PET-MAD-S 1.6 (machine-learned potential) run on monoclinic ordered Mg₀.₅Cd₀.₅S in Cm, monoclinic finished: formation enthalpy = -1.25 eV per atom
r2SCAN+rVV10 run on orthorhombic Ga₂GeO₅ in Pnnm, orthorhombic (remark: doubtful: it includes the strain energy of another functional's geometry) finished: formation enthalpy = -2.04 eV per atom
DFT (r2SCAN) run on Ba3Sr3La2In8 in I4/mmm finished: formation enthalpy = -0.55 eV per atom
DFT-PBEsol run on triclinic ordered Hf₁.₅Ti₂.₅CN₂ in P1, triclinic finished: formation enthalpy = -1.38 eV per atom
DFT-PBEsol run on cubic CaMgAl₄ in F4̄3m, cubic finished: formation enthalpy = -0.16 eV per atom
DFT (LDA) run on NbPdGe in Pnma (remark: doubtful: it includes the strain energy of another functional's geometry) finished: formation enthalpy = -0.53 eV per atom
DFT-PBEsol run on cubic YScAgZn in F4̄3m, cubic finished: formation enthalpy = -0.32 eV per atom
PET-OMat-S (machine-learned potential) run on monoclinic LiCa₂Y₃S₆ in C2/m, monoclinic finished: formation enthalpy = -2.02 eV per atom
DFT-PBEsol run on hexagonal Pd₂Sn₃ in P6₃/mmc, hexagonal finished: formation enthalpy = -0.48 eV per atom
DFT-PBEsol run on trigonal ordered Hf₀.₅Zr₀.₅N in P321, trigonal finished: formation enthalpy = -1.64 eV per atom
AM05 run on rhombohedral LaZnAsN in R3m, rhombohedral (remark: doubtful: it includes the strain energy of another functional's geometry) finished: formation enthalpy = -0.75 eV per atom
r2SCAN+D3(BJ) run on monoclinic Cs₂PbBr₄ in C2/m, monoclinic (remark: doubtful: it includes the strain energy of another functional's geometry) finished: formation enthalpy = -1.81 eV per atom
WC run on monoclinic bismuth oxyselenide in C2/c, monoclinic (remark: doubtful: it includes the strain energy of another functional's geometry) finished: formation enthalpy = -0.89 eV per atom; vs lab value: Bi2O2Se (I4/mmm): formation enthalpy -437.7 kJ/mol (298 K, temperature dependence of measured decomposition pressure)
vdW-DF-cx run on tetragonal HfTa₄C₄ in I4/m, tetragonal (remark: doubtful: it includes the strain energy of another functional's geometry) finished: formation enthalpy = -0.78 eV per atom
DFT (r2SCAN) run on monoclinic Ca₂Zn₃Al in Cm, monoclinic finished: formation enthalpy = -0.33 eV per atom
MACE-MPA-0 (machine-learned potential) run on NaN3 in R-3m finished: formation enthalpy = -0.21 eV per atom; vs lab value: formation enthalpy 21.7 kJ/mol, or 0.0562 eV/atom (298.15 K)
r2SCAN+rVV10 run on Ta4Nb3N7 in P-6m2 finished: formation enthalpy = -1.42 eV per atom
r2SCAN+D3(BJ)-ATM run on orthorhombic Ga₅NPAs₃ in Imm2, orthorhombic (remark: doubtful: it includes the strain energy of another functional's geometry) finished: formation enthalpy = -0.33 eV per atom
DFT-PBEsol run on Cd2Si2Sb3As in C2 finished: formation enthalpy = 0.06 eV per atom
DFT-PBEsol run on monoclinic Ba₄Ca₈AlPb₃ in Cm, monoclinic finished: formation enthalpy = -0.34 eV per atom
revTPSS run on trigonal Ba₆As₄BiSb in P31m, trigonal (remark: doubtful: it includes the strain energy of another functional's geometry) finished: formation enthalpy = -1.08 eV per atom
DFT-PBEsol run on monoclinic YMn₃Al₂Ga₂O₁₂ in C2/m, monoclinic (remark: not the ground state) finished: formation enthalpy = -2.32 eV per atom
DFT (r2SCAN) run on rhombohedral vanadium aluminum carbide in R3m, rhombohedral finished: formation enthalpy = -0.60 eV per atom; vs lab value: V2AlC (P63/mmc): formation enthalpy -188 kJ/mol (give or take 0.037, at 298 K, from a reaction's equilibrium temperature)
rMS-RPBEl run on BaMo3Te3 in P63/m (remark: doubtful: it includes the strain energy of another functional's geometry) finished: formation enthalpy = -0.62 eV per atom
WC run on triclinic ordered KIn₀.₇₅Ga₀.₂₅S₂ in P1, triclinic (remark: doubtful: it includes the strain energy of another functional's geometry) finished: formation enthalpy = -1.03 eV per atom
MS-B86bl run on trigonal Hf₂PdNi₃Al₂ in P3m1, trigonal (remark: doubtful: it includes the strain energy of another functional's geometry) finished: formation enthalpy = -0.71 eV per atom
mBEEF run on In2HfSiO7 in Cm (remark: doubtful: it includes the strain energy of another functional's geometry) finished: formation enthalpy = -2.66 eV per atom
N12 run on orthorhombic TaNiGe in Pnma, orthorhombic (remark: doubtful: it includes the strain energy of another functional's geometry) finished: formation enthalpy = -0.60 eV per atom
DFT-PBEsol run on monoclinic TiVWFe₇Co₂ in Cm, monoclinic finished: formation enthalpy = -0.09 eV per atom
DFT-PBEsol run on SrZn2F6 in P-31m finished: formation enthalpy = -2.85 eV per atom
DFT (r2SCAN) run on Ti5Mn4Co in P4/mmm (remark: doubtful) finished: formation enthalpy = -0.21 eV per atom
vdW-DF2 run on rhombohedral Pt₃NiO₈ in R3̄m, rhombohedral, two-dimensional crystal, 1L (remark: doubtful: it includes the strain energy of another functional's geometry) finished: formation enthalpy = -0.61 eV per atom